Within r2SCAN, ThTl in No. 225 is found to have an average volume per atom of 33.2 Å³ per atom. In the lab, ThTl (Pbcm) shows a volume of 29.21 Å³/atom (diffraction).
Within HSE06, NbO$_2$Br in No. 40 is found to have a calculated E$_{gap}$ of 2.80 eV.
Within an independent-particle absorption spectrum (r²SCAN, shifted to HSE06's gap), corundum-type Ga$_2$O$_3$ is found to have a birefringence at a wavelength of 589 nm of 0.028, a refractive index at 589 nm of 1.94 and a calculated energy of the absorption threshold above the fundamental gap of 0.25 eV. Experimentally, Ga2O3 (R-3c) has a refractive index of 2.01 (film, 269 nm, at 633 nm, spectroscopic ellipsometry).
ilmenite-type TiSnO3 in R-3 was studied in r²SCAN with independent particles and HSE06's gap, where its IPA optical dielectric constant equals 4.99, its polarization-dependent absorption edge shift equals 0.46 eV, its theoretical maximum solar cell efficiency for a film 500 nm thick equals 6.8 % and its absorption coefficient at 589 nm equals 0.00 per μm.
KCoTiO$_4$ in No. 28 was studied in HSE06, where its calculated E$_{gap}$ equals 3.98 eV.
Within HSE06, Na$_2$Li$_4$S$_3$ in No. 139 is found to have a calculated E$_{gap}$ of 4.45 eV.
Within r2SCAN, InSn$_2$I$_5$ in No. 140 is found to have an average volume per atom of 38.9 Å³ per atom.
Within HSE06, Ba$_2$AuBi in No. 225 is found to have a calculated minimum direct energy gap of 1.16 eV.
Within r²SCAN+D4, UOI$_4$ in No. 87 is found to have an average volume per atom of 37.8 Å³ per atom.
Cr$_2$S$_2$ICl in No. 25 was studied in HSE06, where its calculated minimum direct energy gap equals 1.43 eV.
corundum-type Ti$_2$O$_3$ was studied in r²SCAN+rVV10, where its calculated E$_{gap}$ equals 0.00 eV. Experimentally, Ti2O3 (R-3c) has a band gap of 0.2 eV (corundum, approximate, semiconducting phase below 390 K).
Within PBEsol, Hf$_2$InC MAX phase is found to have an electrical resistivity due to phonon scattering at 300 K along the least resistive direction of 8.99 uOhm cm, a ρ$_{max}$/ρ$_{min}$ over crystal directions of 4.93, a phonon-limited electrical resistivity at 77 K from the Ziman formula of 1.90 uOhm cm, a temperature coefficient of the phonon-limited resistivity at 300 K of 0.38 % per K, a τ$_{Drude}$(300 K) of 24.2 fs and a Drude plasma frequency ω$_p$ from PBEsol of 4.06 eV.
BaHgI$_2$ in No. 225 was studied in r²SCAN+rVV10, where its E$_f$ equals -1.48 eV/atom.
Within r2SCAN, SrMgZn$_4$P$_4$ in No. 12 is found to have an ε$_s$ of 36.9.
epsilon-TiH$_2$ was studied in r2SCAN, where its resistivity ρ at 300 K equals 23.0 uOhm cm. Experiment gives TiH2 (Fm-3m) a resistivity of 71 μΩ cm (polycrystal, 298 K, AC impedance at 10 Hz).
Hg2(HF2)F·2H2O in Cmmm was studied in r²SCAN+D4, where its magnetic moment per atom equals 0.00 Bohr magnetons per atom.
Within HSE06, rhombohedral BiAlO3 in R3c is found to have an E$_f$ of -2.08 eV/atom.
wurtzite-kesterite Ag$_2$ZnSiS$_4$ (temperature: 300, bands: hse06, carriers: holes, doping: 19) was studied in r²SCAN's bands fitted to HSE06's (with spin-orbit coupling), where its bandgap of the input band structure (HSE06 with SOC) equals 2.92 eV.
Within r²SCAN+rVV10, BeGe$_2$F$_6$ in No. 5 (remark: without LO-TO splitting) is found to have a highest phonon wavenumber at q = 0 (without LO–TO splitting) of 801 cm-1.
MgAuGe in No. 216 was studied in r2SCAN, where its mass per unit volume equals 8.22 g/cm^3, its decomposition energy ΔE$_d$ (compound minus competing phases) equals 50 meV/atom, its cohesive energy (E$_{coh}$) equals 3.36 eV/atom and its DOS at the Fermi level equals 0.34 per eV per atom.
ScTeI in No. 11 was studied in G₀W₀@r²SCAN (with r²SCAN's spin-orbit coupling added), where its calculated G0W0+SOC direct band gap equals 2.39 eV and its calculated minimum direct gap minus fundamental gap from G0W0 with spin-orbit coupling equals 0.15 eV.
Within HSE06, ordered NaGa₀.₅Al₀.₅Si in P6̄m2 is found to have a calculated minimum direct energy gap of 1.07 eV.
Within HSE06, Sn$_2$SeI$_2$ in No. 166 is found to have a calculated E$_{gap}$ of 1.07 eV.
Ge$_2$AsS$_2$ in No. 12 was studied in r²SCAN+D4, where its E$_f$ equals -0.23 eV/atom.
Within r²SCAN+rVV10, rock-salt CaTe is found to have an E$_f$ of -1.93 eV/atom. When CaTe (Fm-3m) is measured, the formation enthalpy is -272.1 kJ/mol, or -1.41 eV/atom.
Within r²SCAN+rVV10, Ac$_2$GeCl$_2$ in No. 164 is found to have an average volume per atom of 31.4 Å³ per atom.
Within HSE06, CsYSe$_2$ in No. 166 is found to have a calculated E$_{gap}$ of 2.63 eV.
SrGa2Al2 in I4/mmm was studied in r2SCAN, where its hyperbolic bandwidth equals 0.10 eV, its chroma C* equals 4, its L* equals 81, its a* (redness/greenness) equals -4, its b* equals -1 and its lowest plasma energy E$_p$ over electric-field directions equals 2.84 eV.
Within r2SCAN, CsPd2Sb2 in C2/m is found to have a ρ(300 K) for 8 nm × 8 nm wire from r2SCAN of 46.3 uOhm cm.
BaCaO2 in P4/mmm was studied in r2SCAN, where its calculated minimum direct energy gap equals 2.51 eV.
Within r2SCAN, CuPt-ordered In$_{0.5}$Ga$_{0.5}$P in No. 160 is found to have a mass per unit volume of 4.45 g/cm^3, a decomposition energy ΔE$_d$ (compound minus competing phases) of 42 meV/atom and a cohesive energy (E$_{coh}$) of 3.41 eV/atom.
Within vdW-DF3-opt2, AgBr$_4$ in No. 166 is found to have a magnetic moment per atom of 0.00 Bohr magnetons per atom.